First-principles data

[DFT (PBE)] V₁₀Ga₃Sn₃ (P6̄2m): mean atomic volume = 16 Å^3/atom
[DFT (PBEsol)] ordered In₀.₇₅Ga₀.₂₅P (R3m), under biaxial strain of -0.8% in the (0001) plane: mean atomic volume = 24 Å^3/atom
[DFT-LDA] ordered RuGe₀.₅Si₀.₅ (Pmn2₁): mean atomic volume = 14 Å^3/atom
[DFT (PBEsol)] Hf₂NbMoN₄ (P6̄m2), under biaxial strain of -0.5% in the (0001) plane: mean atomic volume = 11 Å^3/atom
[DFT (PBEsol)] RbIF₂ (R3̄m): mean atomic volume = 24 Å^3/atom
[PET-MAD-S 1.6 (machine-learned potential)] Ge2SiC (P-4m2), +1% biaxial strain in the (100) plane: mean atomic volume = 17 Å^3/atom
[DFT-LDA] As2Sb2S3Te3 (Cm): mean atomic volume = 25 Å^3/atom
[Tersoff (force field)] 4H-Ge (P63/mmc), -3% biaxial strain in the (0001) plane: mean atomic volume = 22 Å^3/atom [expt.: unstrained Ge (Fd-3m): volume = 22.63 Å³/atom (diffraction)]
[PET-MAD-S 1.6 (machine-learned potential)] ordered Hf₀.₇₅Zr₀.₂₅O₂ (P4̄2m): mean atomic volume = 11 Å^3/atom
[PET-MAD-S 1.6 (machine-learned potential)] VMoC₂ (P4/mmm): mean atomic volume = 10 Å^3/atom
[DFT (PBEsol)] Sc₂InN₃ (I4/mmm), uniaxial strain ε = -0.75% along [110]: mean atomic volume = 12 Å^3/atom
[DFT (PBEsol)] CuTlF₄ (R3̄m): mean atomic volume = 13 Å^3/atom
[DFT (r2SCAN)] LiCa₂Ga (Fm3̄m): mean atomic volume = 26 Å^3/atom
[DFT (r2SCAN)] BaTaO₃ (Pm3̄m), under biaxial strain of -1% in the (111) plane: mean atomic volume = 14 Å^3/atom
[PET-MAD-S 1.6 (machine-learned potential)] IrAgCuIn (Pmmm), under biaxial strain of -0.75% in the (001) plane: mean atomic volume = 15 Å^3/atom
[PET-OMAD-S (machine-learned potential)] pyrochlore lanthanum dititanate: mean atomic volume = 13 Å^3/atom [expt.: La2Ti2O7 (P21): volume = 12.65 Å³/atom (diffraction)]
[DFT (r2SCAN)] ordered Sn₀.₅Si₀.₅O₂ (P2₁): mean atomic volume = 15 Å^3/atom
[GFN1-xTB (tight binding)] CuPt-ordered In₀.₅Ga₀.₅P, under biaxial strain of +1.5% in the (0001) plane: mean atomic volume = 25 Å^3/atom
[PET-MAD-S 1.6 (machine-learned potential)] cubic lanthanum aluminate, under biaxial strain of +1% in the (001) plane: mean atomic volume = 11 Å^3/atom [expt.: unstrained LaAlO3 (Pm-3m): volume = 11.08 Å³/atom (diffraction)]
[PBE+D3(BJ)] HfReS2Se2 (P-6m2), -2.4% biaxial strain in the (0001) plane: mean atomic volume = 20 Å^3/atom
[DFT (PBEsol)] Ir₂TlGe₂ (P3̄m1): mean atomic volume = 18 Å^3/atom
[PBE+D3(BJ)] hexagonal LaBr3 (P63/m): mean atomic volume = 31 Å^3/atom [expt.: volume = 30.98 Å³/atom (diffraction)]
[DFT (PBE)] copper(II) selenide (Fm3̄m): mean atomic volume = 17 Å^3/atom [expt.: CuSe (P63/mmc): volume = 19.31 Å³/atom (diffraction)]
[rev-vdW-DF2] Ge2As2Te5 (P-3m1), -0.5% uniaxial strain along [11-20]: mean atomic volume = 28 Å^3/atom